Calculated properties

Crystal & Space group & Theory & Average volume per atom [A^3/atom] & lab value \\
\hline
NaTlCuCl6 & C2 & r2SCAN+rVV10 & 24.2 & - \\
ZnFeP$_{2}$O$_{7}$ & P-1, triclinic & r2SCAN+U & 11.6 & - \\
RbHg$_{2}$F$_{5}$ (rubidium mercury fluoride) & Cmcm, orthorhombic & r2SCAN & 19.2 & - \\
BiNi$_{2}$Se$_{2}$ (bismuth nickel selenide) & P6$_{3}$/mmc, hexagonal & r2SCAN+rVV10 & 19.1 & - \\
Th2Rh5Ge2 & P4/mmm & r2SCAN & 17.9 & - \\
Al(NH3)2F3 & C2/m & r2SCAN+rVV10 & 7.6 & - \\
TlIn$_{2}$Br$_{3}$ (thallium indium bromide) & P2$_{1}$/m, monoclinic & r2SCAN+rVV10 & 31.8 & - \\
Sc$_{2}$HfRu$_{3}$ intermetallic & P-3m1, trigonal & r2SCAN & 16.4 & - \\
barium hexafluorotitanate & R-3, rhombohedral & r2SCAN & 16.3 & - \\
La$_{2}$Rh$_{4}$AlSi$_{3}$ (lanthanum rhodium aluminum silicide) & P-4m2, tetragonal & r2SCAN & 17.8 & - \\
SnTaV$_{3}$O$_{12}$ (tin tantalum vanadium oxide) & R3c, rhombohedral & r2SCAN & 16.9 & - \\
LaPtGe$_{2}$ (lanthanum platinum germanide) & Immm, orthorhombic & r2SCAN & 20.9 & - \\
CsLiNpTe₃ & Cmcm, orthorhombic & r2SCAN+rVV10 & 35.8 & - \\
CrMnRuSi & Imm2 & r2SCAN & 12.9 & - \\
AuBi2As & R3m & r2SCAN+rVV10 & 25.8 & - \\
ZrCo4Pt & F-43m & r2SCAN & 13.1 & - \\
Ca$_{4}$CePa$_{3}$N$_{8}$ (calcium cerium protactinium nitride) & R-3m, rhombohedral & r2SCAN & 15.6 & - \\
BaNp2F11 & Ibam & r2SCAN & 19.7 & - \\
TmP$_{5}$O$_{14}$ & C2/c, monoclinic & r2SCAN & 12.6 & volume = 12.58 Å³/atom (diffraction) \\
Fr$_{3}$AuCl$_{2}$ (francium gold chloride) & Immm, orthorhombic & r2SCAN+rVV10 & 45.0 & - \\
Y$_{5}$MgRh$_{4}$ intermetallic & P4/mmm, tetragonal & r2SCAN & 21.5 & - \\
PaUO$_{5}$ (protactinium uranium oxide) & C2/c, monoclinic & r2SCAN & 16.2 & - \\
Rb3K2US6 & C2/m & r2SCAN+rVV10 & 30.7 & - \\
LaFe$_{2}$SiN & Cmcm, orthorhombic & r2SCAN & 14.9 & - \\